tetragonal copper aluminum sulfide Cu₃AlS₄ (I-42m), +2.25% [001] uniaxial strain, lateral dimensions fixed by DFT-PBEsol (remark: without LO-TO splitting) → highest zone-center phonon frequency 412 cm⁻¹
cubic intermetallic MgLaYAl (F-43m) by SCAN → density of states within about 0.2 eV of the Fermi level 0.605 states/eV per atom, mean Fermi velocity 3.182 10⁵ m/s
SrZnSeO5 (C2/c), on the lattice of SrZnTeO5 by DFT-PBEsol → calculated smallest direct gap 0.340 eV
Al4NP3 (Amm2), at 4 GPa by MACE-MPA-0 (machine-learned potential) → volume 17.1 Å³ per atom
cubic intermetallic VPtAl (F-43m) by DFT (LDA) (remark: doubtful: it includes the strain energy of another functional's geometry) → formation energy -0.52 eV per atom
cubic intermetallic MgGa₂ (Fd-3m) by PET-OMAD-S (machine-learned potential) → volume 18.6 Å³ per atom [observed: MgGa2 (P63/mmc): volume = 19.01 Å³/atom (diffraction)]
trigonal intermetallic SrCd₂Bi₂ (P-3m1) by DFT-r2SCAN (remark: without LO-TO splitting) → highest zone-center phonon frequency 120 cm⁻¹
trigonal Rb₆OPo₂ (P-3m1) by DFT-r2SCAN → formation energy -1.12 eV per atom